## Hf4N5 (I4/m), neutral N vacancy (4-fold site), 36-atom cell
DFT-HSE06 results
N(E) within ~0.4 eV of EF: 0.198 states/eV per atom

## MgGa2 (P63/mmc)
r2SCAN+SOC results
ΔEf: -0.15 eV per atom
expt.: MgGa2 (phase not stated): formation enthalpy -27.72 kJ/mol (derived from measured fusion and liquid mixing enthalpies, fusion and mixing calorimetry)

## NaSmSe2 (R-3m)
PET-OMat-S (machine-learned potential) results
ΔEf: -1.70 eV per atom

## Pd4In3Al (R3), neutral Pd-on-Al antisite, 32-atom cell, from the pure elements
DFT-HSE06 results
remark: doubtful: it includes the strain energy of another functional's geometry
formation energy E_f: 1.56 eV

## AlIn₄P₃As₂ (#44), neutral P vacancy defect (VP) (next to 2 Al and 2 In), 30-atom cell, from the pure elements
DFT-PBEsol results
remark: doubtful: it relaxed to a cell whose proportions differ from the given one's by over 8%
formation energy E_f: 3.08 eV

## BaZnP (barium zinc phosphide), (010) surface slab, about 12 Å thick (on the ordered crystal's own axes), with Hg for the outermost Zn
DFT-r2SCAN results
CBM depth below vacuum: 2.68 eV

## CoPt₂Ni₂Si₄ (cobalt platinum nickel silicide) (#156), (11-20) facet, 3.9 Å film
DFT-PBEsol results
work function φ: 4.87 eV

## lutetium vanadate (#15), Rh substitutional on Lu (Rh_Lu), 1 in 4
HSE12s results
calculated max. energy gap near EF: 2.405 eV
calculated energy gap between occupied and unoccupied states: 2.405 eV
total spin magnetic moment of the cell: 4 μ_B
largest atomic spin magnetic moment: 2.936 μ_B
expt.: undoped LuVO4 (I41/amd): band gap 3.79 eV (normal-incidence reflectance maximum)